Calculated properties

CaY₂Te₄ (C2/m) by r2SCAN+rVV10 → shear modulus 22 GPa, modulus of elasticity 54 GPa
Rh₄AlGe₃ (R3) by r2SCAN → shear modulus 66 GPa, modulus of elasticity 176 GPa
Sr6Zn2O (P21/c) by r2SCAN+rVV10 → shear modulus 14 GPa, modulus of elasticity 35 GPa
YTa₃C₄ (R-3m) by r2SCAN → shear modulus 202 GPa, modulus of elasticity 486 GPa
Co₂AlSi₂ (P-3m1) by LDA → shear modulus 112 GPa, modulus of elasticity 284 GPa
Cu₂MoO₄ (C2/c) by r2SCAN+rVV10 → shear modulus 31 GPa, modulus of elasticity 82 GPa
NbS3-HP (P21/m) by r2SCAN+rVV10 → shear modulus 31 GPa, modulus of elasticity 75 GPa
Y2CoRu3 (R-3m) by r2SCAN → shear modulus 37 GPa, modulus of elasticity 102 GPa
Ca₂La₃Ge₃ (P6₃/mcm) by r2SCAN → shear modulus 32 GPa, modulus of elasticity 80 GPa
Ta₅S₂ (I4/mmm) by r2SCAN+rVV10 → shear modulus 64 GPa, modulus of elasticity 161 GPa
Co₃Ni₅ (P2/m) by r2SCAN → shear modulus 102 GPa, modulus of elasticity 265 GPa
MnPd₁₂Cu₆ (R-3) by r2SCAN → shear modulus 49 GPa, modulus of elasticity 135 GPa
Zr₃Cu₄Ga₄ (Immm) by r2SCAN → shear modulus 76 GPa, modulus of elasticity 191 GPa
Sb₂O(SO₄)₂ (P4₁2₁2) by PBEsol → shear modulus 15 GPa, modulus of elasticity 34 GPa
wittichenite-type Cu₃SbS₃ by r2SCAN → shear modulus 17 GPa, modulus of elasticity 45 GPa
Sr₇Cu₁₆TiO₂₄ (C2) by r2SCAN+U → shear modulus 36 GPa, modulus of elasticity 96 GPa
rock-salt EuO by r2SCAN → shear modulus 65 GPa, modulus of elasticity 163 GPa
Al2SbP (I-42d) by r2SCAN+rVV10 → shear modulus 41 GPa, modulus of elasticity 103 GPa
ScCuSn (P6₃mc) by r2SCAN → shear modulus 62 GPa, modulus of elasticity 152 GPa
In₂SbAs (I-42d) by r2SCAN+rVV10 → shear modulus 25 GPa, modulus of elasticity 65 GPa
Hf₈C₇ (Fm-3m) by r2SCAN → shear modulus 173 GPa, modulus of elasticity 414 GPa
Cr2TeO6 (P42/mnm) by r2SCAN+U → shear modulus 117 GPa, modulus of elasticity 299 GPa
AgCuSiTe3 (P21/m) by r2SCAN+rVV10 → shear modulus 22 GPa, modulus of elasticity 58 GPa
SmRh3C (Pm-3m) by r2SCAN → shear modulus 76 GPa, modulus of elasticity 202 GPa
IrNb₉Se₂₀ (P-1) by r2SCAN+rVV10 → shear modulus 25 GPa, modulus of elasticity 61 GPa
Zr₂Ru (P4/mmm) by r2SCAN → shear modulus 69 GPa, modulus of elasticity 177 GPa
A-type Y₂O₃ (P-3m1) by r2SCAN → shear modulus 52 GPa, modulus of elasticity 141 GPa [measured: Y2O3 (Ia-3): shear modulus = 67 GPa, Young's modulus = 173 GPa]
BaGa₂GeS₆ (P1) by r2SCAN → shear modulus 17 GPa, modulus of elasticity 44 GPa
Bi12GeO20 (I23) by r2SCAN+rVV10 → shear modulus 37 GPa, modulus of elasticity 94 GPa [measured: shear modulus = 32 GPa, Young's modulus = 82 GPa]
Sr₃Ga₂O₆ (P1) by r2SCAN → shear modulus 36 GPa, modulus of elasticity 94 GPa
Y₄Ga₂O (I4/mmm) by r2SCAN → shear modulus 52 GPa, modulus of elasticity 127 GPa
YWO₄ (Cmmm) by r2SCAN → shear modulus 80 GPa, modulus of elasticity 212 GPa